| crystal | symmetry | system | functional | remark | result | expt. |
|---|---|---|---|---|---|---|
| zircon-type bismuth vanadate | - | - | DFT (r2SCAN) | - | a 7.310 Å; cell parameter along the c axis 6.453 Å; density ρ 6.240 g/cm^3; average nearest-neighbor distance 1.830 Å | a = 7.303, c = 6.458 Å (dreyerite, zircon type), density 6.25 g/cm³ (dreyerite, X-ray) |
| SrCd2Ge2 | I4/mmm | - | DFT-PBEsol | - | a 4.459 Å; cell parameter along the c axis 11.69 Å; density ρ 6.543 g/cm^3; average nearest-neighbor distance 2.801 Å | a = 4.56, c = 11.63 Å (diffraction), density 6.28 g/cm³ (ThCr2Si2 type, X-ray density, X-ray diffraction) |
| GaAl4As4Sb | I-4m2 | - | DFT (r2SCAN) | - | a 4.086 Å; cell parameter along the c axis 28.86 Å; density ρ 4.129 g/cm^3; average nearest-neighbor distance 2.487 Å | - |
| Y2ScInN4 | Cmmm | - | DFT (r2SCAN) | - | a 6.701 Å; lattice parameter b 9.528 Å; cell parameter along the c axis 3.373 Å; density ρ 6.071 g/cm^3; average nearest-neighbor distance 2.336 Å; shortest In–neighbor distance in the first coordination shell 2.408 Å | - |
| Sc8Zr2ZnHg | I4/mmm | +2% axial strain in the [110] direction | DFT (r2SCAN) | - | a 4.648 Å; cell parameter along the c axis 25.84 Å; density ρ 4.808 g/cm^3; average nearest-neighbor distance 3.074 Å; shortest Zn–neighbor distance in the first coordination shell 2.958 Å; longest Zn–X distance (X = first-shell neighbor) 3.311 Å | - |
| diiron silicide | P-3m1 | (0001) in-plane biaxial strain of +1% | DFT-PBEsol | - | a 3.922 Å; cell parameter along the c axis 4.748 Å; density ρ 7.339 g/cm^3; average nearest-neighbor distance 2.366 Å; shortest Fe–neighbor distance in the first coordination shell 2.361 Å; longest Fe–X distance (X = first-shell neighbor) 2.421 Å | unstrained Fe2Si (P-3m1): a = 3.978, c = 5.069 Å (single crystal, single-crystal X-ray diffraction); unstrained Fe2Si (phase not stated): density 7 g/cm³ |
| ZnCd5S4Te2 | P1 | - | hybrid DFT (HSE06) | - | a 7.354 Å; lattice parameter b 7.355 Å; cell parameter along the c axis 7.390 Å; density ρ 5.112 g/cm^3; average nearest-neighbor distance 2.525 Å | - |
| L10 AuCu | P4/mmm | -1.6% axial strain in the [001] direction | DFT (r2SCAN) | doubtful: the k-mesh, or the interpolation on it, may be too coarse | a 2.828 Å; cell parameter along the c axis 3.628 Å; longest Cu–X distance (X = first-shell neighbor) 2.828 Å; average transverse strain 0.740 % | unstrained AuCu (P4/mmm): a = 2.8, c = 3.67 Å (diffraction) |
| ordered Ga0.8Al0.2N | I-4m2 | - | DFT (r2SCAN) | - | a 3.168 Å; cell parameter along the c axis 22.36 Å; density ρ 5.562 g/cm^3; average nearest-neighbor distance 1.933 Å; shortest Al–neighbor distance in the first coordination shell 1.897 Å; longest Al–X distance (X = first-shell neighbor) 1.897 Å | - |
| Ca2RhNiZn | Imm2 | - | DFT (r2SCAN) | - | a 4.120 Å; lattice parameter b 8.702 Å; cell parameter along the c axis 5.424 Å; density ρ 5.245 g/cm^3; average nearest-neighbor distance 2.682 Å; shortest Ca–neighbor distance in the first coordination shell 2.953 Å | - |
| MgSc2Sn | P4/mmm | - | DFT (r2SCAN) | - | a 4.540 Å; cell parameter along the c axis 4.315 Å; density ρ 4.349 g/cm^3; average nearest-neighbor distance 3.132 Å | - |
| HfSnSe4 | P-1 | - | r²SCAN+D3(BJ) | - | a 3.777 Å; lattice parameter b 6.647 Å; cell parameter along the c axis 7.240 Å; density ρ 6.521 g/cm^3; average nearest-neighbor distance 2.680 Å; mean Hf–neighbor distance (6 nearest neighbors) 2.683 Å | - |
| ordered Ga0.6Al0.4N | I-4m2 | P = 2 GPa | DFT (r2SCAN) | - | a 3.139 Å; cell parameter along the c axis 22.14 Å; density ρ 5.072 g/cm^3; average nearest-neighbor distance 1.914 Å; shortest Ga–neighbor distance in the first coordination shell 1.938 Å; longest Ga–X distance (X = first-shell neighbor) 1.945 Å | - |
| Sc4Se3SCl4 | Fmm2 | +1% biaxial strain in the (001) plane | r²SCAN+D3(BJ) | - | a 7.517 Å; lattice parameter b 10.67 Å; cell parameter along the c axis 14.68 Å; density ρ 3.332 g/cm^3; average nearest-neighbor distance 2.558 Å; shortest S–neighbor distance in the first coordination shell 2.589 Å | - |
| zinc molybdate | P21/c | - | DFT (r2SCAN) | - | a 6.011 Å; lattice parameter b 10.24 Å; average nearest-neighbor distance 1.785 Å; conventional-cell β 120.4 degrees; shortest Mo–neighbor distance in the first coordination shell 1.760 Å; longest Mo–X distance (X = first-shell neighbor) 1.761 Å | - |
| PtPdAgIn | Pmmm | - | DFT (r2SCAN) | - | a 3.815 Å; lattice parameter b 4.145 Å; cell parameter along the c axis 4.206 Å; density ρ 13.09 g/cm^3; average nearest-neighbor distance 2.817 Å | - |
| ScCoMnGe2 | F222 | - | DFT (r2SCAN) | - | a 5.394 Å; lattice parameter b 5.393 Å; cell parameter along the c axis 10.62 Å; density ρ 6.539 g/cm^3; average nearest-neighbor distance 2.508 Å; mean Mn–neighbor distance (4 nearest neighbors) 2.397 Å | - |
| Ir6Zn3ZrAl2 | Immm | (100) in-plane biaxial strain of +0.75% | DFT (r2SCAN) | - | a 4.292 Å; lattice parameter b 6.157 Å; cell parameter along the c axis 12.98 Å; density ρ 14.47 g/cm^3; average nearest-neighbor distance 2.611 Å; shortest Zr–neighbor distance in the first coordination shell 2.709 Å | - |
| Ba3Hf2O7 | I4/mmm | - | hybrid DFT (HSE06) | - | a 4.173 Å; cell parameter along the c axis 21.76 Å; density ρ 7.719 g/cm^3; average nearest-neighbor distance 2.250 Å | - |
| Mg2PtRhCu4 | I4/mmm | - | DFT (r2SCAN) | - | a 5.278 Å; cell parameter along the c axis 7.689 Å; density ρ 9.316 g/cm^3; average nearest-neighbor distance 2.639 Å | - |
| BaPdGa | P4/nmm | - | DFT-PBEsol | - | a 4.573 Å; cell parameter along the c axis 7.714 Å; density ρ 6.454 g/cm^3; average nearest-neighbor distance 2.805 Å | - |
| ordered Sn0.4Si0.4Ge0.2 | R3m | -2.4% axial strain in the [0001] direction | DFT (r2SCAN) | - | a 4.222 Å; cell parameter along the c axis 50.34 Å; density ρ 4.696 g/cm^3; average nearest-neighbor distance 2.488 Å; shortest Ge–neighbor distance in the first coordination shell 2.365 Å; longest Ge–X distance (X = first-shell neighbor) 2.598 Å | - |
| Zr4C2SbS | P-6m2 | - | DFT (r2SCAN) | - | a 3.439 Å; cell parameter along the c axis 13.10 Å; density ρ 6.718 g/cm^3; average nearest-neighbor distance 2.463 Å | - |
| infinite-layer CaCuO2 | - | - | DFT (r2SCAN) | - | a 3.833 Å; cell parameter along the c axis 3.164 Å; density ρ 4.844 g/cm^3; average nearest-neighbor distance 2.059 Å | a = 3.85, c = 3.16 Å (tetragonal) |
| TiHfNbC3 | Imm2 | - | DFT (r2SCAN) | - | a 3.173 Å; lattice parameter b 4.490 Å; cell parameter along the c axis 9.517 Å; density ρ 8.702 g/cm^3; average nearest-neighbor distance 2.221 Å | - |
| BeInAlTeSe3 | P1 | P = 3 GPa | DFT (r2SCAN) | - | a 5.617 Å; lattice parameter b 5.646 Å; cell parameter along the c axis 6.624 Å; density ρ 5.000 g/cm^3; average nearest-neighbor distance 2.332 Å; shortest Se–neighbor distance in the first coordination shell 2.229 Å | - |
| Ti2V2W3 | R-3m | - | DFT (r2SCAN) | - | a 4.431 Å; cell parameter along the c axis 18.81 Å; density ρ 11.67 g/cm^3; average nearest-neighbor distance 2.629 Å | - |
| Mo2CrS2Se4 | P3m1 | (0001) in-plane biaxial strain of -1% | r²SCAN+rVV10 | not the ground state; doubtful | a 3.192 Å; cell parameter along the c axis 19.84 Å; density ρ 5.919 g/cm^3; average nearest-neighbor distance 2.446 Å; shortest Mo–neighbor distance in the first coordination shell 2.506 Å; longest Mo–X distance (X = first-shell neighbor) 2.506 Å | - |
| NbAuAl | P63/mmc | - | DFT (r2SCAN) | - | a 4.438 Å; cell parameter along the c axis 5.876 Å; density ρ 10.50 g/cm^3; average nearest-neighbor distance 2.688 Å; min. NN distance for Au 2.562 Å | - |
| MnP-type palladium monosilicide | - | (100) in-plane biaxial strain of -3.6% | DFT (r2SCAN) | - | a 5.806 Å; lattice parameter b 3.330 Å; cell parameter along the c axis 5.918 Å; density ρ 7.808 g/cm^3; average nearest-neighbor distance 2.422 Å; shortest Si–neighbor distance in the first coordination shell 2.422 Å | PdSi (Pnma): a = 5.617, b = 3.391, c = 6.153 Å (diffraction, on the paper's own axes); unstrained PdSi (MnP type, Pnma): density 7.76 g/cm³ |
| wurtzite ZnS | P63mc | - | DFT (r2SCAN) | - | a 3.804 Å; cell parameter along the c axis 6.246 Å; density ρ 4.134 g/cm^3; average nearest-neighbor distance 2.333 Å; shortest S–neighbor distance in the first coordination shell 2.333 Å; longest S–X distance (X = first-shell neighbor) 2.335 Å | a = 3.82, c = 6.238 Å (wurtzite), density 4.09 g/cm³ (wurtzite 2H, X-ray density) |
| Na2HOBr | P21/m | - | DFT (r2SCAN) | - | a 6.224 Å; lattice parameter b 3.746 Å; cell parameter along the c axis 7.467 Å; density ρ 2.860 g/cm^3; average nearest-neighbor distance 1.867 Å; conventional-cell β 107.6 degrees | - |